Computed values

| crystal | space group | case | functional | remark | result | lab value |
|---|---|---|---|---|---|---|
| VWCu2 | Cmmm | - | DFT-PBEsol | - | formation energy 0.2 eV atom⁻¹ | - |
| MgScCo2Ni2 | Imm2 | - | DFT-r2SCAN | - | formation energy -0.3 eV atom⁻¹ | - |
| TlHfS2Cl | P21/m | +3% uniaxial strain along [010], other dimensions held | DFT-PBEsol | doubtful | average electronic part of the relative permittivity 6.793; long-wavelength index of refraction (isotropic average) 2.606 | - |
| Ba2CN2I2 | C2/m | - | DFT-r2SCAN | without LO-TO splitting | highest Γ-point phonon frequency 2017 cm^-1 | - |
| SrZn2P2 | I4/mmm | - | PET-OMat-S (machine-learned potential) | - | atomic volume 20 Å³/atom | - |
| K2Mg3SiP4 | C222 | - | DFT-r2SCAN | - | formation energy -0.7 eV atom⁻¹ | - |
| Pt2CuIn | Fm-3m | - | DFT-r2SCAN | - | DOS within ~0.2 eV of E_F 0.420 states/eV per atom; mean magnitude of the group velocity on the Fermi surface 7.832 10⁵ m/s; direction-averaged ω_p 7.268 eV; mean ρ_0 × λ over crystal directions 8.376 10⁻¹⁶ Ω m²; relative energy vs. the I4/mmm polymorph 79.05 meV atom⁻¹ | - |
| anti-CdCl2-type diyttrium carbide | - | - | DFT-PBEsol | - | atomic volume 22 Å³/atom | volume 22.71 Å³/atom (diffraction) |
| cubic zirconium nitride | - | - | DFT-HSE06 | - | DOS within ~0.4 eV of E_F 0.267 states/eV per atom | - |
| Na2CdSiSe2Te2 | C2 | at the lattice parameters of Ag2CdSiSe2Te2 | DFT (LDA) | - | calculated band gap 1.0 eV | - |
| Al4TeSeS2Br4 | P1 | - | SCAN+rVV10 | - | formation energy -1.2 eV atom⁻¹ | - |
| ScBiO3 | Cc | +3% biaxial strain in the (100) plane | DFT-r2SCAN | without LO-TO splitting | highest Γ-point phonon frequency 634 cm^-1 | - |
| HfRu3B | Pm-3m | - | AM05 | - | DOS within ~0.2 eV of E_F 0.568 states/eV per atom | - |
| Zr2CoSi2 | C2/m | ε_[100] = -1%, uniaxial | DFT-PBEsol | without LO-TO splitting | highest Γ-point phonon frequency 428 cm^-1 | - |
| Cs2TiF4Cl2 | C2/m | +1.6% biaxial strain parallel to (001), zero out-of-plane strain | DFT-PBEsol | without LO-TO splitting | highest Γ-point phonon frequency 583 cm^-1 | - |
| MoCu2Al | P4/mmm | - | SevenNet-l3i5 (machine-learned potential) | - | second-order elastic constant C44 105.7 GPa; Hill-averaged Poisson ratio 0.318; polycrystalline longitudinal sound velocity 5.437 km s⁻¹; shear sound speed (polycrystalline) 2.808 km s⁻¹; elastic Debye temperature θ_D 391.6 K | - |
| Ba2GaSi | Amm2 | - | SevenNet-0 (machine-learned potential) | - | lowest zone-centre optic mode frequency (negative when imaginary) 39.94 cm^-1 | - |
| Hf2CN | Pmma | at the lattice parameters of Nb2CN | DFT-HSE06 | - | calculated band gap 0.0 eV | - |
| In5P3Sb2 | R3m | - | optB88-vdW | - | atomic volume 31 Å³/atom | - |
| V6RhCo | Pm-3 | - | DFT-PBEsol | - | DOS within ~0.2 eV of E_F 0.791 states/eV per atom | - |
| Ba2HfZrO6 | Fm-3m | -3% biaxial strain in the (001) plane, other dimensions held | DFT-HSE06 | - | calculated band gap 5.0 eV | - |
| L21 NbFe2Al | - | ε_biax = -1% in the (110) plane | DFT-PBEsol | without LO-TO splitting | highest Γ-point phonon frequency 359 cm^-1 | - |
| ScAlN2 | P4/mmm | ε_biax = -0.8% in the (001) plane | DFT (LDA) | - | calculated band gap 0.6 eV | - |
| Ti3MoN4 | P-6m2 | - | DFT-HSE06 | - | formation energy -1.3 eV atom⁻¹ | - |